DFT results

At the PBEsol level, CoAl3 in Pm-3m (remark: without LO-TO splitting) shows a highest-frequency Γ mode without LO–TO splitting of 407 1/cm.
According to LAK, Re₃B in Cmcm (at 5 GPa) has a D(E) averaged from about 0.2 eV below to about 0.2 eV above E_F of 0.511 states/eV per atom.
According to rSCAN, SrCaMn2Bi4 in P4mm (remark: not the ground state; doubtful: it includes the strain energy of another functional's geometry) has a heat of formation of -0.46 eV atom⁻¹.
According to PBE, CrAl5 in P6322 has a mean atomic volume of 14.7 Å³ per atom.
According to r2SCAN, GaAlO3 in R32 (remark: doubtful: it includes the strain energy of another functional's geometry) has a heat of formation of -2.72 eV atom⁻¹.
According to PBE, SnHf₂GeO₈ in Cmmm (+1% biaxial strain in the (001) plane) has a harmonic average of the effective mass of holes over crystal directions of 1.821 m_0.
In experiments on HfN (B1, Fm-3m), the formation enthalpy is -88.2 kcal/mol (298 K). At the revPBE level, HfN in P63mc shows a heat of formation of -1.32 eV atom⁻¹.
At the PBEsol level, a 2D slab of CuO (+1.2% uniaxial strain in its plane, at right angles to a shortest lattice vector) (remark: doubtful) shows a strain energy per atom of 0.673 meV/atom.
When Rb2MnTe2 (Ibam) at ambient pressure is measured, the volume is 39.08 Å³/atom (diffraction). At the PBEsol level, Rb2MnTe2 in Ibam (at 4 GPa) shows a mean atomic volume of 32.9 Å³ per atom.
In experiments on CdIn2S4 (Fd-3m), the volume is 22.48 Å³/atom (diffraction). According to CHGNet 0.3.0 (machine-learned potential), CdIn₂S₄ in Fd3̄m has a mean atomic volume of 24.0 Å³ per atom.
At the HSE06+D3(BJ)-ATM level, Ga2PN in P-4m2 (at 2 GPa) shows a calculated VBM–CBM gap of 0.33 eV.
At the PBE level, ZrHfCN in P1 shows a heat of formation of -1.21 eV atom⁻¹.
At the PBE level, SnHf₃O₈ in P4̄m2 shows a mean atomic volume of 11.4 Å³ per atom.
At the AM05 level, a 2D slab of VZrP₂Cl₂ (on the lattice of ZrVAs2Cl2) shows a magnetic moment of 0.16 μB per atom.
According to PBE, In₃PAsSb in Imm2 (-0.75% biaxial strain in the (001) plane) has an a of 4.391 Å, a b-axis length of 4.391 Å, a c of 18.80 Å, a density ρ of 5.240 g cm⁻³, a nearest-neighbor distance averaged over all atoms of 2.668 Å and a distance from arsenic to the closest atom in its first coordination shell of 2.676 Å.
At the r2SCAN level, YSc2InAs4 in I4/mmm shows a C33 of 155.9 GPa, a C44 of 40.63 GPa, a ν_H of 0.260, a longitudinal sound speed in the polycrystalline material of 5.178 km s⁻¹, a speed of sound (shear waves, polycrystal) of 2.949 km s⁻¹ and an elastic Debye temperature θ_D of 345.7 K.
At the rSCAN level, AlLuO₃ in R3c (-0.8% biaxial strain in the (0001) plane) shows a harmonic average of the effective mass of holes over crystal directions of 1.729 m_0.
As measured, unstrained AlBaGeH (P3m1) has a volume of 21.32 Å³/atom (300 K, diffraction). According to PBEsol, AlBaGeH in P3m1 (-0.75% uniaxial strain along [0001]) has a mean atomic volume of 20.5 Å³ per atom.
At the LDA level, ZrSrO₃ in Pm3̄m (on the lattice of SrTiO3) shows a nearest-neighbor distance averaged over all atoms of 2.091 Å and a mean distance between the zirconium site and the 6 closest atoms of 1.931 Å.
According to PBEsol, SnCoRhMn in F4̄3m (at 15 GPa) has a mean atomic volume of 13.1 Å³ per atom.
According to PET-OMat-S (machine-learned potential), CuNiRh₂ in Cm (+1.5% uniaxial strain along [100]) has a strain energy per atom of 1.361 meV/atom and a uniaxial stress σ (positive in tension) of 2.249 GPa.
At the PBE level, GeSiO4 in Cmmm (at 3 GPa) shows a harmonic average of the effective mass of holes over crystal directions of 1.269 m_0.
At the LAK level, Zn5S4Se in R3m (remark: doubtful: it includes the strain energy of another functional's geometry) shows a heat of formation of -1.05 eV atom⁻¹.
At the vdW-DF-cx level, Ti5Nb2C3N4 in R3m (at 8 GPa) shows a calculated VBM–CBM gap of 0.00 eV.
At the SCAN level, TiY₃N₄ in Pm3̄m shows a D(E) averaged from about 0.2 eV below to about 0.2 eV above E_F of 0.214 states/eV per atom.
At the PET-OMat-S (machine-learned potential) level, Nb₂Ta₃C₅ in C2/m shows a mean atomic volume of 11.3 Å³ per atom.
According to PBE0@PBE, GaInY₂O₆ in P6̄m2 (+1% biaxial strain in the (10-10) plane) has a calculated minimum direct band gap of 4.853 eV.
According to PBE, Ti₂LaKO₆ in Pmm2 (-1.2% uniaxial strain along [001]) has an a of 3.933 Å, a b-axis length of 7.879 Å, a c of 3.953 Å, a density ρ of 5.012 g cm⁻³, a nearest-neighbor distance averaged over all atoms of 2.076 Å and a distance from titanium to the closest atom in its first coordination shell of 1.877 Å.
At the r2SCAN level, CoRh in P3̄m1 shows a calculated VBM–CBM gap of 0.00 eV.
At the MACE-MPA-0 (machine-learned potential) level, SnRuPb₂O₆ in P4/mmm (remark: without LO-TO splitting) shows a highest-frequency Γ mode without LO–TO splitting of 704 1/cm.
According to r2SCAN, Rb2Li3VO4 in Ibam has a maximum site-projected spin moment of 1.750 Bohr magnetons.
At the PET-MAD-S 1.6 (machine-learned potential) level, MoW₂C₂Si in Amm2 shows a heat of formation of -0.05 eV atom⁻¹.